{"formula": "Rh₃W", "sg": "I4/mmm", "xc": "PET-MAD-S 1.6 (machine-learned potential)", "atomic volume [Å³ per atom]": 14.1, "observed": "Rh3W (P63/mmc): volume 14.00 Å³/atom (diffraction)"}
{"formula": "anatase TiO2", "sg": "I41/amd", "case": "-3% biaxial strain in the (001) plane, other dimensions held", "xc": "WC", "calculated bandgap [eV]": 2.29, "observed": "unstrained TiO2 (anatase, I41/amd): band gap 3.2 eV"}
{"formula": "WCo3", "sg": "R-3m", "xc": "N12", "magnetization M [μB per atom]": 0.20}
{"formula": "P₄Se₂S₃", "sg": "C2/c", "case": "in the unit cell of As₄Se₂S₃", "xc": "r²SCAN+D3(BJ)", "mean nearest-neighbor separation [angstrom]": 2.163, "mean distance d_avg of the 3 nearest atoms from the P site [angstrom]": 2.235}